Compound & Space group & Case & Functional & Remark & Result & measured \\
\hline
hexagonal CoSe (cobalt(II) selenide) & P63/mmc & - & HSE06 hybrid DFT & - & mean atomic volume 14.3 Å³/atom & volume = 15.12 Å³/atom (diffraction) \\
orthorhombic Pt2SiGe & Pmc21 & - & OFR2 & - & mean atomic volume 15.7 Å³/atom & - \\
SrCaAuP & F-43m & - & vdW-DF-C09 & - & mean atomic volume 23.8 Å³/atom & - \\
rhombohedral Ni3Se4O2 & R3 & - & rVV10 & - & average DOS within approximately ±0.4 eV of the Fermi level 0.669 states/eV per atom; shear modulus (VRH average) 14.71 GPa; VRH Young's modulus 41.53 GPa; highest zone-center phonon frequency of the computed cell 628.9 1/cm; Poisson's ratio (Voigt–Reuss–Hill average) 0.412 & - \\
rhombohedral Ga3InP2As2 & R3m & +1.12% [0001]/[1-100] shear strain & HSE06 hybrid DFT & - & calculated minimum vertical band gap 1.000 eV; strain-induced change in total energy 0.360 meV per atom; shear stress 0.449 GPa & - \\
monoclinic AlPt2Pd2 & C2/m & with the lattice vectors of Ni2Pt2Al & MACE-MPA-0 (machine-learned potential) & - & min. optical phonon freq. at Γ (imag. as negative) 116.9 1/cm & - \\
hexagonal AcNaTe2 & P63/mmc & - & DFT (PBEsol) & without LO-TO splitting & highest optical phonon frequency at Γ 151 1/cm & - \\
orthorhombic Ni3S & Cmcm & biaxially strained by +4.5% in the (001) plane & HSE06 hybrid DFT & - & min. optical phonon freq. at Γ (imag. as negative) 74.08 1/cm & - \\
orthorhombic SnGe2 & Imm2 & - & HSE06 hybrid DFT & - & mean atomic volume 26.7 Å³/atom & - \\
SnZnSe2 & P63mc & - & rVV10 & doubtful: the gap is so narrow that the bands may be inverted & CBM effective mass 0.27 m_e & - \\
monoclinic Ga5InTe3Se3 & Cm & [010] axis strained uniaxially by +1% & PET-OMAD-S+D3(BJ) (machine-learned potential) & - & mean atomic volume 25.9 Å³/atom & - \\
rhombohedral B2PSb & R3m & - & DD-RSH-CAM & - & calculated band gap 0.94 eV & - \\